formula	space group	functional	remark	calculated E$_{gap}$ [eV]	measured
AlH$_8$N$_4$Rb	P4/n	r2SCAN+rVV10	-	3.84	-
Cd$_2$LiYb$_3$	P$\bar{3}$m1	r2SCAN	-	0.00	-
RuSbTcTi	F$\bar{4}$3m	HSE06	-	0.67	-
Cs$_2$Mo$_3$O$_{10}$	C2/c	HSE06	-	4.93	-
CsO$_4$SeTl	I$\bar{4}$	HSE06	-	5.28	-
C$_{14}$H$_{17}$NO$_2$	P2$_1$	r2SCAN+rVV10	-	4.43	-
KMnCr2O8	P-1, No. 2	HSE06	-	2.59	-
BaLi$_2$P$_4$	Fddd	HSE06	-	0.37	-
CrO$_8$VY$_2$	F222	GW (G0W0@HSE06)	-	2.62	-
KPPd	P2$_1$/c	HSE06	-	0.00	-
Cs2KNa2ReO6	C2/m	HSE06	-	3.60	-
barium monofluorophosphate (BaPO$_3$F)	P2$_1$/c	HSE06	-	7.32	-
Sn$_2$YZn	P4/mmm	r2SCAN	-	0.00	-
B$_2$K$_3$O$_6$Sm	Pnma	HSE06	4f levels left out	5.15	-
CoCuFeGe$_2$	Pmma	r2SCAN	-	0.00	-
BaCuIn$_4$	Cmcm	r2SCAN	-	0.00	-
C$_9$H$_{20}$N$_4$	Cmc2$_1$	HSE06	-	6.06	-
Sr4Al6PoO12	I-43m	HSE06	-	3.25	-
CuHgCr4S8	F-43m	HSE06	-	0.00	-
Tb3OsO7	Cmcm	HSE06	4f levels left out	2.51	-
(O2)RhF6	P-1	HSE06	-	0.00	-
IrSc$_3$Zn$_8$	R3m	r2SCAN	-	0.00	-
RuOF	P42/m	HSE06	-	1.78	-
BiMgSc2O6	R3	HSE06	-	1.27	-
Ba$_2$F$_8$In	C2/m	HSE06	-	1.89	-
Rb4TlF5	I4	HSE06	-	5.76	-
C$_6$H$_{15}$Cl$_2$N	P$\bar{1}$	r2SCAN+rVV10	-	5.00	-
BaTeO3	P21/m	HSE06	-	3.89	optical gap = 3.8 eV (from a Tauc plot for direct transitions, at an unstated temperature, by diffuse reflectance, on a powder)
CdMgNp$_2$O$_8$	Cmmm	r2SCAN+U	-	1.90	-
Pd$_2$PtSc$_4$Zn	R$\bar{3}$m	r2SCAN	-	0.00	-
Br$_5$LiPbRb$_2$	Cmc2$_1$	r2SCAN+rVV10	-	3.34	-
HfS$_5$Tb$_2$	Pnma	HSE06	4f levels left out	1.96	-